Compound & Space group & System & lab value & Method & Remark & Result \\
\hline
NbSe$_2$ & - & arsenic replacing selenium in a sheet, 12.5% As & - & DFT-PBEsol & - & height between the outermost atoms 3.380 Å; mean distance from the doped site to its 3 nearest neighbours 2.541 Å; change in area per atom -0.140 % \\
MgZnCl$_4$ & No. 12 & isolated sheet, 1 layer & - & HSE06@PBE & - & theoretical band gap 6.1 eV \\
C54 TiSi2 & Fddd & - & a = 4.8, b = 8.27, c = 8.55 Å (quoted from Rosenkranz and Frommeyer, on the paper's own axes), density 4150 kg/m³ (orthorhombic) & DFT-PBE & - & lattice constant a 4.802 Å; lattice constant b 8.253 Å; lattice constant c 8.572 Å; density 4.068 g/cm³; mean distance to the nearest neighbour 2.543 Å; shortest distance between two atoms 2.535 Å \\
PdBiSb & No. 2 & - & - & PET-OMat-S (machine-learned potential) & - & formation energy -0.2 eV per atom \\
ZrSiTe & No. 129 & selenium replacing tellurium, 1 in 16 & - & DFT (LDA) & doubtful: it includes the strain energy of another functional's geometry & substitution energy -0.8 eV \\
TiSiO$_4$ & No. 4 & (001) facet, 4.8 Å film & - & DFT-PBE & - & ionization potential 6.3 eV \\
Pt$_2$Si & No. 157 & gold replacing platinum (11-fold site), 1 in 18 & - & DFT-PBEsol & - & substitution energy 0.6 eV \\
CuIn$_2$PS$_2$ & No. 119 & (100) facet, 4.0 Å film & - & PBE+D3(BJ) & - & theoretical band gap 0.9 eV \\
MgCd$_2$Co$_3$O$_6$ & No. 8 & - & - & PET-OMat-S (machine-learned potential) & - & shear modulus (Hill average) 27.45 GPa; Young's modulus (Hill average) 76.07 GPa; highest zone-centre vibration of the computed cell 541.9 cm⁻¹ \\
wurtzite CdS & - & (10$\bar{1}$0) facet, 18.2 Å film & - & Stillinger-Weber (force field) & - & surface energy 0.8 J/m² \\
rock-salt YN & Fm-3m & (110) surface, 3.5 Å film & bulk YN (Fm-3m): band gap 1.5 eV & SCAN & - & theoretical band gap 1.0 eV \\
ε-In$_2$S$_3$ & - & - & In2S3 (beta, tetragonal, I41/amd): band gap 2.0 eV (single crystal, optical absorption) & HSE06@PBE & - & theoretical band gap 1.1 eV \\